Computed values

Calculations on Bi$_4$NbO$_7$Cl$_3$ (No. 8) with r2SCAN+D4 yield a ΔE$_f$ of -1.78 eV per atom.
With HSE06 hybrid DFT, we obtain for CuSO4 (Pnma) a theoretical band gap of 3.82 eV.
With r2SCAN meta-GGA, we obtain for Li2Mo3S4 (P1) a mass per unit volume of 4.81 g/cc, a decomposition energy (negative if stable) of -18 meV atom⁻¹ and an atomization energy per atom of 4.62 eV per atom.
Calculations on a (001)-oriented surface of Ti$_7$Rh$_{10}$Ga$_3$ intermetallic (No. 8) (sites: 2) with RPA, on RPBE's structures yield a ΔE$_{ads}$ of CO at the RPA level of -1.00 eV.
With r2SCAN meta-GGA, we obtain for MnCo6Ni6B (R-3) a theoretical band gap of 0.00 eV.
With r2SCAN meta-GGA, we obtain for the hexagonal Laves phase FeBe$_2$(0001) surface (remark: on the Fe side of (0001), next to Be and Fe) an E$_{ads}$(dissociated N$_2$, adjacent fragments, r2SCAN) of -1.31 eV.
With HSE06 hybrid DFT, we obtain for strontium metatantalate (SrTa$_2$O$_6$) (No. 139) a V/N of 13.7 A^3/atom. Experiment gives SrTa2O6 (Pnma) a volume of 13.12 Å³/atom (diffraction).
Calculations on the sodium copper chloride Na$_4$CuCl$_5$ (No. 11) with r2SCANh yield a magnetic moment per atom of 0.00 μB per atom.
Calculations on the lithium molybdenum nitride Li$_5$Mo$_7$N$_{12}$ (No. 12) with r2SCAN meta-GGA (remark: the magnetic order is undecided) yield an energy gain of the FM state over the most stable alternative spin configuration of 2 meV per magnetic atom.
Calculations on radium sulphide (RaS) (No. 63) with HSE06+D3 yield a theoretical min. direct gap of 3.13 eV, a bandgap calculated with spin–orbit coupling (SOC) of 2.96 eV, a mass per unit volume of 6.88 g/cc and a decomposition energy (negative if stable) of 90 meV atom⁻¹. In the lab, RaS (Fm-3m) shows a density of 6.03 g/cm³.
With r2SCAN meta-GGA, we obtain for a $\mathrm{Va_{Nb}}$ (q = 0) center in niobium osmium boride Nb$_2$OsB$_2$ (No. 128) (niobium-rich environment) an E$_{form}$ of 3.43 eV.
Calculations on Rh$_2$Ge$_3$Te$_3$ (No. 1) with r2SCAN+rVV10 yield a ΔE$_f$ of -0.38 eV per atom.
Calculations on LiCa$_3$SbO$_6$ (No. 167) with r2SCAN meta-GGA yield a ΔE$_f$ of -2.66 eV per atom.
With r2SCAN+U, we obtain for Sr9YV6O26 (Pm) a ΔE$_f$ of -3.05 eV per atom.
Calculations on Cs3VS4 (Pnma) with r2SCAN meta-GGA yield a ΔE$_f$ of -1.44 eV per atom.
Calculations on CuGa$_2$Al(NH$_3$)Se$_5$ (No. 31) with HSE06 hybrid DFT yield a theoretical min. direct gap of 0.53 eV.